{"compound": "alpha-germanium monosulfide", "observed": "band gap = 1.8 eV (300 K)", "method": "r2SCAN+D4", "calculated E_gap [eV]": 0.2}
{"compound": "silver orthosilicate", "space_group": "P42/n", "method": "HSE06", "calculated E_gap [eV]": 1.9}
{"compound": "MnLiKAs2O6", "space_group": "P21", "method": "r2SCANh", "calculated E_gap [eV]": 4.2}
{"compound": "Hg2Ag2SiS5", "space_group": "C2", "method": "G0W0 with spin-orbit coupling", "calculated E_gap [eV]": 1.5}
{"compound": "Sb2SiO5", "space_group": "Cmc21", "method": "HSEsol", "calculated E_gap [eV]": 4.6}
{"compound": "V4Sn3O16", "space_group": "P-1", "method": "HSE06", "calculated E_gap [eV]": 4.0}
{"compound": "Zr2InN2", "space_group": "P4/nmm", "method": "HSEsol", "calculated E_gap [eV]": 0.0}
{"compound": "CuZrTaS5", "space_group": "Cmc21", "method": "HSE06", "calculated E_gap [eV]": 0.7}
{"compound": "SnMgCu2Te4", "space_group": "I-42m", "method": "r2SCAN+rVV10", "calculated E_gap [eV]": 0.4}
{"compound": "Ni15Y16PbO56", "space_group": "R-3m", "method": "r2SCAN+U", "calculated E_gap [eV]": 0.9}
{"compound": "ordered MgSe0.75S0.25", "space_group": "I-42m", "method": "DD-r2SCANH with spin-orbit coupling", "calculated E_gap [eV]": 4.7}
{"compound": "Zn7GeF16", "space_group": "Pm", "method": "HSE06", "calculated E_gap [eV]": 4.2}
{"compound": "Mg11Al2O2(NH)2(CN2)9Cl2", "space_group": "P-3m1", "method": "HSE06", "calculated E_gap [eV]": 1.0}
{"compound": "TaCeBaKO6", "space_group": "F-43m", "method": "HSE06", "calculated E_gap [eV]": 3.9}
{"compound": "gamma-indium monoselenide", "observed": "band gap = 1.26 eV (γ, single crystal, 300 K, direct)", "method": "HSE06", "calculated E_gap [eV]": 1.1}
{"compound": "AcB3O6", "space_group": "C2/c", "method": "HSE06", "calculated E_gap [eV]": 7.2}
{"compound": "ZnMg2S3", "space_group": "Cmc21", "method": "HSE06", "calculated E_gap [eV]": 4.2}
{"compound": "SnFe16Si15O48", "space_group": "P1", "method": "r2SCAN+U", "calculated E_gap [eV]": 2.0}
{"compound": "vasilite (Pd16S7)", "observed": "band gap = 0 eV (cubic, a metal, no gap)", "method": "r²SCAN", "calculated E_gap [eV]": 0.0}
{"compound": "CuInSnSe4", "space_group": "I-4", "observed": "CuInSnSe4 (tetragonal): band gap = 0.71 eV", "method": "r2SCAN+rVV10", "calculated E_gap [eV]": 0.4}
{"compound": "AgTaTeO6", "space_group": "P312", "method": "HSE06", "calculated E_gap [eV]": 2.5}
{"compound": "ZnGe2I6", "space_group": "Pm", "method": "HSE06", "calculated E_gap [eV]": 2.7}
{"compound": "ZrSm2PbO7", "space_group": "P2/c", "method": "r²SCAN", "remark": "4f levels left out", "calculated E_gap [eV]": 2.5}
{"compound": "spinel cadmium thioaluminate", "observed": "CdAl2S4 (I-4): band gap = 3.94 eV (single crystal, 85 K, transmittance and reflectance)", "method": "HSEsol", "calculated E_gap [eV]": 3.5}